First-principles data

compound & symmetry & case & theory & remark & result & lab value \\
\hline
LaIrAl & P$\bar{6}$2m & - & DFT (LDA) & - & near-Fermi-level density of states (DOS, window half-width ≈ 0.2 eV) 0.752 states/eV per atom & - \\
TiAgGa$_{2}$ & P4/mmm & same cell size and shape as ZrAgGa$_{2}$ & rSCAN & - & near-Fermi-level density of states (DOS, window half-width ≈ 0.2 eV) 0.467 states/eV per atom; average Fermi velocity 4.810 10⁵ m/s & - \\
Pt2CdZn & Pmmm & - & DFT (LDA) & - & volume per atom 15 Å³ per atom & Pt2CdZn (P4/mmm): volume 15.22 Å³/atom (diffraction) \\
Y2Zr2Zn3Cd & I4mm & - & DFT-PBEsol & - & polycrystalline P-wave velocity 4.399 km s⁻¹; polycrystalline transverse sound velocity 2.233 km s⁻¹; Debye temperature from elastic constants 272.2 K & - \\
La4AuAl & P4/mmm & - & DFT-r2SCAN & - & near-Fermi-level density of states (DOS, window half-width ≈ 0.4 eV) 1.081 states/eV per atom & - \\
MgMnCo$_{2}$ & P4/mmm & ε$_{biax}$ = -0.75% in the (001) plane & DFT-r2SCAN & - & minimum optical phonon frequency ω$_{min}$ at the Γ point (imaginary modes negative) 193.4 cm^-1 & - \\
Ti$_{3}$S$_{4}$Te$_{2}$ & P3m1 & same cell size and shape as Zr$_{3}$S$_{4}$Te$_{2}$ & r2SCAN+D3(BJ) & - & mean nearest-neighbour (NN) spacing 2.552 Å; d$_{avg}$ (Ti site to first-shell neighbours) 2.476 Å & - \\
TiPdPb & F$\bar{4}$3m & - & DFT (LDA) & doubtful & static dielectric constant ε$_{0}$ 31 & - \\
In$_{3}$Ga$_{2}$Al$_{2}$Sb$_{7}$ & R3m & - & DFT-r2SCAN & - & minimum optical phonon frequency ω$_{min}$ at the Γ point (imaginary modes negative) 23.99 cm^-1 & - \\
Co2SbAsS2 & P21 & - & PET-MAD-S 1.6 (machine-learned potential) & without LO-TO splitting & top zone-centre optical mode 389 cm^-1 & - \\
Zr$_{8}$TaW & P$\bar{1}$ & - & PET-OMat-S (machine-learned potential) & doubtful: the cell and its end members may not have kept one structure & excess enthalpy over a mechanical mixture of I4/m Zr$_{4}$W and I4/m Zr$_{4}$Ta -2.767 meV per atom & - \\
CsPbBiF$_{6}$ & P312 & - & DFT-PBEsol & - & calculated minimum direct band gap 3.496 eV & - \\
cesium cadmium trichloride (CsCdCl$_{3}$) & P6$_{3}$/mmc & - & DD-r2SCANH & - & calculated VBM–CBM gap 7.0 eV & CsCdCl3 (hexagonal perovskite, P63/mmc): optical gap 5.13 eV (nanostructure, diffuse reflectance UV-vis) \\
Ba$_{3}$Ca & P4/mmm & - & DFT-PBEsol & - & Drude plasma frequency for light polarized along c 2.432 eV; resistivity–mean free path product in the basal plane 25.99 10⁻¹⁶ Ω m²; out-of-plane (c-axis) ρλ product 23.17 10⁻¹⁶ Ω m² & - \\
BaHBrCl & Pm & ε$_{biax}$ = +0.5% in the (001) plane & MACE-MPA-0 (machine-learned potential) & - & volume per atom 28 Å³ per atom & - \\
BaMg$_{2}$Cu$_{2}$ & I4/mmm & - & DFT-r2SCAN & - & formation energy 0.0 eV/atom & - \\
Pd$_{5}$Al$_{3}$ & Cmmm & - & DFT-PBEsol & without LO-TO splitting & top zone-centre optical mode 332 cm^-1 & - \\
Cs$_{2}$LiLuCl$_{6}$ & Fm$\bar{3}$m & - & DFT-PBEsol & - & formation energy -2.2 eV/atom & - \\
Cd3Hg3Se2Te2S2 & Cm & - & HSE12 & doubtful: it includes the strain energy of another functional's geometry & excess enthalpy over a mechanical mixture of Cm Cd$_{3}$Hg$_{3}$Se$_{2}$Te$_{4}$ and Cm Cd$_{3}$Hg$_{3}$Se$_{2}$S$_{4}$ 14.37 meV per atom & - \\
Mg$_{2}$Cd$_{5}$Te$_{7}$ & R3m & - & DFT-r2SCAN & - & conduction-band effective mass 0.12 m0 & - \\
Lu$_{2}$Ni$_{2}$Te & P$\bar{6}$m2 & - & DFT-r2SCAN & without LO-TO splitting & top zone-centre optical mode 250 cm^-1 & - \\
TiNb$_{2}$ & P6$_{3}$/mmc & - & DFT-HSE06 & - & volume per atom 18 Å³ per atom & - \\
Al5P3AsSb & R3m & - & r2SCAN+rVV10 & - & conduction-band effective mass 0.33 m0 & - \\
Ge$_{5}$Pb$_{3}$C$_{6}$ & Cm & - & PET-MAD-S 1.6 (machine-learned potential) & doubtful: the cell is unstable against strain in DFT & bulk elastic modulus 61 GPa & - \\
Y$_{4}$Ti$_{4}$Ga$_{3}$Ge & I4mm & same cell size and shape as Y$_{4}$Ti$_{4}$Si$_{3}$Ge & DFT-PBEsol & - & near-Fermi-level density of states (DOS, window half-width ≈ 0.4 eV) 1.238 states/eV per atom & - \\
LaYPd$_{4}$Al$_{2}$ & P$\bar{6}$m2 & - & PET-OMat-S (machine-learned potential) & - & volume per atom 20 Å³ per atom & - \\
WMo$_{3}$Se$_{4}$Te$_{4}$ & P3m1 & - & rVV10 & - & formation energy -0.3 eV/atom & - \\
Ge$_{2}$SiN$_{4}$ & Imma & - & AK13 & doubtful: the result may have an error that comes from the set-up or the analysis & calculated minimum direct band gap 3.319 eV & - \\
RuRh$_{3}$Al$_{4}$ & P4/mmm & same cell size and shape as RuCo$_{3}$Al$_{4}$ & HISS & without LO-TO splitting & top zone-centre optical mode 515 cm^-1 & - \\
Ga$_{7}$P$_{2}$As$_{5}$ & R3m & - & vdW-DF-cx & doubtful: it includes the strain energy of another functional's geometry & formation energy -0.3 eV/atom & - \\
MgZn$_{2}$Al$_{2}$O$_{6}$ & R3m & - & DFT-PBEsol & - & formation energy -2.3 eV/atom & - \\
Ti$_{4}$Cu & I4/m & - & DFT-PBEsol & without LO-TO splitting & top zone-centre optical mode 252 cm^-1 & - \\